DFT results

Calculations on BiZn3O3F5 (space group P21/m) with DD-r²SCANH with spin-orbit coupling yield an excess of the least direct gap over the band gap by DD-r2SCANH of 0.03 eV.
With r²SCAN, we obtain for RbGdO2 (space group R-3m) a largest atomic moment of 6.87 μB, a magnetisation of 0.00 T and a lead of parallel spins over the best other order of -4 meV per magnetic atom.
With r²SCAN, we obtain for Ba2WO2N2 (space group Pnma) a formation energy of -1.97 eV/atom.
With HSE06, we obtain for La3Al5O12 garnet a computed least direct gap of 5.24 eV, a density of 5.21 g/cm³ and an energy above competing phases of 55 meV/atom.
With r²SCAN, we obtain for Sc7Pd40BeSn8 (space group I4/mmm) a shear modulus of 52 GPa and a Young's modulus of 139 GPa.
With r²SCAN, we obtain for LiTi5N6 (space group C2/m) a bulk modulus of 264 GPa.
With r²SCAN+U+rVV10, we obtain for CsMoTcO7 (space group Cmc21) a computed band gap of 2.93 eV.
Calculations on luzonite-type In3GaAs4 (space group P-43m) with HSE06 yield a computed least direct gap of 0.50 eV, a computed band gap with spin-orbit coupling of 0.37 eV, a density of 5.49 g/cm³ and an energy above competing phases of 14 meV/atom. In experiments on In0.75Ga0.25As (alloy, F-43m), the band gap is 0.57 eV (12 K, band-to-band photoluminescence peak). In experiments on In3GaAs4 (alloy, F-43m), the band gap is 0.57 eV (13 K, photoluminescence).
With r²SCAN+rVV10, we obtain for H2SiCO (space group Pnma) a volume of 9.7 Å³/atom.
Calculations on the (10-12) face of TaWN2 (space group P-6m2) with r²SCAN yield a surface energy of 2.17 J/m2.
Calculations on Ca2Pt3O8 (space group R-3m) with HSE06 yield a computed band gap of 2.91 eV.
Calculations on the (1 3 0) face of CsAlTe2 (space group C2/c) with r²SCAN yield a surface energy of 0.14 J/m2.
With r²SCAN, we obtain for Bi2Zr9N6 (space group P-31m) a magnetic moment of 0.00 μB/atom.
Calculations on the (21-31) face of Sc2Ni12Ge7 (space group P-6) (non-spin-polarized) with r²SCAN yield a surface energy of 1.66 J/m2.
With r²SCAN, we obtain for Sc4As3Te (space group Cmmm) a shear modulus of 58 GPa and a Young's modulus of 142 GPa.
Calculations on CuHgBe2GaTe5 (space group P21) with r²SCAN+rVV10 yield a formation energy of -0.32 eV/atom.
Calculations on Tl4Ti3S14 (space group C2/c) with r²SCAN+rVV10 yield a formation energy of -0.81 eV/atom.
With r²SCAN, we obtain for NaBTeO5 (space group Pna21) a computed band gap of 3.25 eV.
With r²SCAN, we obtain for the (11-20) face of InGa3Sb3As (space group P63mc) a surface energy of 0.43 J/m2.
With r²SCAN, we obtain for FeNiSi4 (space group I41/amd) a shear modulus of 73 GPa and a Young's modulus of 194 GPa.
With HSE06, we obtain for CdBeS2 (space group Pna21) a formation energy of -0.95 eV/atom.
Calculations on ScAl3N4 (space group Cmmm) with r²SCAN yield a density of 4.16 g/cm³, an energy above competing phases of 227 meV/atom and a cohesive energy of 5.79 eV/atom.
With r²SCAN, we obtain for Ti5Os2O2 (space group P4/mmm) a largest atomic moment of 0.64 μB, a magnetisation of 0.00 T, a size of the spin polarisation at Fermi level of 0.00 % and a lead of parallel spins over the best other order of -29 meV per magnetic atom.
Calculations on Cs3YF6 (space group Ia-3) with r²SCAN+rVV10, harmonic yield a lowest optical phonon at Γ (negative if imaginary) by r2SCAN of 26 cm⁻¹, a highest phonon at Γ without the LO shift by r2SCAN of 446 cm⁻¹, a lowest phonon among the waves that double the cell (negative if imaginary) by r2SCAN of 25 cm⁻¹, a most imaginary phonon (negative, or 0 if there is none) by r2SCAN of 0 cm⁻¹, a top of the phonon spectrum by r2SCAN of 447 cm⁻¹ and a mean phonon frequency by r2SCAN of 171 cm⁻¹.